{"formula": "La2MgO6Rh", "sg": "P2_1/c, monoclinic", "xc": "PBE", "maximum atomic magnetic moment μ_max [μB]": 0.47, "μ0M [T]": 0.09, "abs(P(EF)) [%]": 96, "E(lowest non-FM order) − E(FM) [meV per magnetic atom]": 9}
{"formula": "Na2Mn(SO4)F2", "sg": "C2/m", "xc": "r2SCAN", "maximum atomic magnetic moment μ_max [μB]": 4.12, "μ0M [T]": 0.00, "E(lowest non-FM order) − E(FM) [meV per magnetic atom]": -8}
{"formula": "KUO3", "sg": "Pm-3m", "xc": "r2SCAN", "maximum atomic magnetic moment μ_max [μB]": 0.92, "μ0M [T]": 0.00, "E(lowest non-FM order) − E(FM) [meV per magnetic atom]": -15, "experiment": "ordered moment 0.2 μB (for U, low-temperature neutron powder diffraction)"}
{"formula": "Rb2K2RuO4", "sg": "C2/m", "xc": "r2SCAN", "remark": "the magnetic order is undecided", "maximum atomic magnetic moment μ_max [μB]": 0.99, "μ0M [T]": 0.00, "E(lowest non-FM order) − E(FM) [meV per magnetic atom]": -1}
{"formula": "CrO8RbTi3", "sg": "Cm, monoclinic", "xc": "r2SCAN+rVV10", "maximum atomic magnetic moment μ_max [μB]": 2.34, "μ0M [T]": 0.00, "E(lowest non-FM order) − E(FM) [meV per magnetic atom]": -2}
{"formula": "CaNi2Th2", "sg": "P6_3/mmc, hexagonal", "xc": "r2SCAN+rVV10", "maximum atomic magnetic moment μ_max [μB]": 0.18, "μ0M [T]": 0.05, "abs(P(EF)) [%]": 29, "E(lowest non-FM order) − E(FM) [meV per magnetic atom]": 8}
{"formula": "Cs2CuF6", "sg": "Fm-3m, cubic", "xc": "PBE", "maximum atomic magnetic moment μ_max [μB]": 0.50, "μ0M [T]": 0.06, "abs(P(EF)) [%]": 100, "E(lowest non-FM order) − E(FM) [meV per magnetic atom]": 6}
{"formula": "CoGeNa2O4", "sg": "Pc, monoclinic", "xc": "r2SCAN", "remark": "the magnetic order is undecided", "maximum atomic magnetic moment μ_max [μB]": 2.43, "μ0M [T]": 0.33, "E(lowest non-FM order) − E(FM) [meV per magnetic atom]": 0.0, "experiment": "CoGeNa2O4 (phase not stated): ordered moment 3 μB (for Co, 1.2 K)"}
{"formula": "Mn4PbSb3", "sg": "P6_3/mmc, hexagonal", "xc": "r2SCAN", "maximum atomic magnetic moment μ_max [μB]": 3.98, "μ0M [T]": 0.98, "abs(P(EF)) [%]": 30, "E(lowest non-FM order) − E(FM) [meV per magnetic atom]": 88}
{"formula": "Cr10O16Sr3", "sg": "Cmm2, orthorhombic", "xc": "r2SCAN+U", "remark": "the magnetic order is undecided", "maximum atomic magnetic moment μ_max [μB]": 2.98, "μ0M [T]": 0.00, "abs(P(EF)) [%]": 1}
{"formula": "Ti2FeCo2Sb2", "sg": "P-4m2", "xc": "r2SCAN+rVV10", "maximum atomic magnetic moment μ_max [μB]": 1.98, "μ0M [T]": 0.25, "abs(P(EF)) [%]": 36, "E(lowest non-FM order) − E(FM) [meV per magnetic atom]": 12}
{"formula": "CO3V", "sg": "R-3c, rhombohedral", "xc": "r2SCAN+U", "maximum atomic magnetic moment μ_max [μB]": 2.30, "μ0M [T]": 0.71, "E(lowest non-FM order) − E(FM) [meV per magnetic atom]": 1}
{"formula": "CoFI4Lu", "sg": "P-42c, tetragonal", "xc": "r2SCAN+U", "remark": "the magnetic order is undecided", "maximum atomic magnetic moment μ_max [μB]": 2.62, "μ0M [T]": 0.00, "E(lowest non-FM order) − E(FM) [meV per magnetic atom]": 0.0}
{"formula": "AlCrLiO7V", "sg": "C2, monoclinic", "xc": "r2SCAN", "remark": "the magnetic order is undecided", "maximum atomic magnetic moment μ_max [μB]": 0.78, "μ0M [T]": 0.09, "E(lowest non-FM order) − E(FM) [meV per magnetic atom]": 0.0}
{"formula": "CuLi2Mn3P3", "sg": "P4/nmm, tetragonal", "xc": "r2SCAN", "maximum atomic magnetic moment μ_max [μB]": 3.60, "μ0M [T]": 0.00, "E(lowest non-FM order) − E(FM) [meV per magnetic atom]": -442}
{"formula": "BrFeO3Sr2", "sg": "I4mm, tetragonal", "xc": "r2SCAN+U+rVV10", "maximum atomic magnetic moment μ_max [μB]": 3.69, "μ0M [T]": 0.00, "E(lowest non-FM order) − E(FM) [meV per magnetic atom]": -187}